First-principles data

Task: estimate the PBEsol result for PtB2SiO6 (R-3, #148).
Answer: volume 8.9 Å³/atom

Q: What does HSE06 give for BeCd3S4 (I-42m, #121) (under uniaxial strain of +1% in the [110] direction)?
A: The volume is 22.2 Å³/atom.

Task: estimate the PBEsol result for HfSb (Fm-3m).
Answer: volume 23.6 Å³/atom

Task: estimate the MACE-MPA-0+D3(BJ) (machine-learned potential) result for Sr2Ca2MgCdP4 (Cm, #8) (under uniaxial strain of +2% in the [100] direction).
Answer: volume 23.9 Å³/atom

As measured, MnB (Pnma) has a volume of 8.58 Å³/atom (diffraction).
Q: What does PET-OMat-S (machine-learned potential) give for FeB-type MnB?
A: The volume is 8.4 Å³/atom.

Q: What does PBEsol give for Cd4SnSe2Te3 (R-3m, #166)?
A: The volume is 25.9 Å³/atom.

Task: estimate the r2SCAN result for Sn4Si7C (Pm, #6) (ε_biax = +2% in the (010) plane).
Answer: volume 23.0 Å³/atom

Q: What does PBEsol give for LuAgPb (P63mc)?
A: The volume is 23.1 Å³/atom.

Task: estimate the SevenNet-l3i5 (machine-learned potential) result for CaPdBN (P4/nmm, #129) (ε_biax = +2% in the (110) plane).
Answer: volume 14.2 Å³/atom

Q: What does PET-OMat-S (machine-learned potential) give for Mg3Y3Au2Cu (P-62m) (-2.4% biaxial strain in the (11-20) plane)?
A: The volume is 22.0 Å³/atom.

Q: What does SevenNet-l3i5 (machine-learned potential) give for LiNi2Al (P4/mmm, #123)?
A: The volume is 11.4 Å³/atom.

Q: What does LDA give for MnAu2Sn (Fm-3m, #225)?
A: The volume is 17.4 Å³/atom.

Q: What does PBEsol give for Au7In2Ga2 (C2/m, #12) (ε_biax = -0.5% in the (001) plane)?
A: The volume is 19.3 Å³/atom.

Task: estimate the r2SCAN result for AlSc4N5 (I4/m, #87).
Answer: volume 10.9 Å³/atom

Q: What does PET-MAD-S 1.6 (machine-learned potential) give for LiZnIn2 (R-3m, #166)?
A: The volume is 20.5 Å³/atom.

Q: What does PBEsol give for KYFeCl6 (P312, #149)?
A: The volume is 28.5 Å³/atom.

Task: estimate the PBEsol result for CoPtPd2 (Pmmm, #47).
Answer: volume 13.9 Å³/atom

Task: estimate the SCAN+rVV10 result for Pd2Pt2Al (I4/mmm, #139).
Answer: volume 14.3 Å³/atom

Experimentally, ThS2 (Pnma) has a volume of 22.25 Å³/atom (diffraction).
Task: estimate the PBEsol result for ThS2 (P4/nmm).
Answer: volume 22.0 Å³/atom

Q: What does SevenNet-l3i5 (machine-learned potential) give for Ti4Ru5Al (P4/mmm) (-2.4% uniaxial strain along [100])?
A: The volume is 14.3 Å³/atom.

Q: What does rev-vdW-DF2 give for InGaSeTe (P-6m2, #187)?
A: The volume is 30.1 Å³/atom.

Task: estimate the PBEsol result for ScNi2TaO6 (R3, #146).
Answer: volume 10.5 Å³/atom

Q: What does PBEsol give for MoCo7 (Pmmm, #47)?
A: The volume is 10.9 Å³/atom.

Experiment gives FePt3 (Pm-3m) a volume of 14.42 Å³/atom (diffraction).
Task: estimate the HSE06 result for FePt3 (P4/mmm).
Answer: volume 14.6 Å³/atom

Experiment gives unstrained Zn2SiO4 (Imma) a volume of 9.90 Å³/atom (diffraction).
Q: What does HSE06 give for Zn2SiO4-V (Imma) (-3% biaxial strain in the (001) plane)?
A: The volume is 9.8 Å³/atom.

Q: What does r²SCAN+rVV10 give for Pt3S4 (C2/m)?
A: The volume is 17.1 Å³/atom.

Task: estimate the PBEsol result for Cu4Ag2Al9 (C2/m, #12).
Answer: volume 14.7 Å³/atom

As measured, SbO2IF8 (P21/c) at ambient pressure has a volume of 14.60 Å³/atom (diffraction).
Q: What does HSE06+D3(BJ) give for SbO2IF8 (P2_1/c, #14) (at a pressure of 8 GPa)?
A: The volume is 11.2 Å³/atom.

Q: What does PBEsol give for Zr2Mo3WO16 (P1, #1) (ε_biax = +0.5% in the (001) plane)?
A: The volume is 13.0 Å³/atom.

Measurements on HfO2 (Pbca) find a volume of 11.04 Å³/atom (diffraction).
Task: estimate the MACE-MPA-0 (machine-learned potential) result for HfO2 (Pbca, #61).
Answer: volume 13.3 Å³/atom

Task: estimate the r2SCAN result for La2Ni4CuSi3 (P-4m2, #115) (ε_biax = -0.5% in the (110) plane).
Answer: volume 16.0 Å³/atom

Q: What does PBEsol give for Au12In3Sn (P4/mmm)?
A: The volume is 18.1 Å³/atom.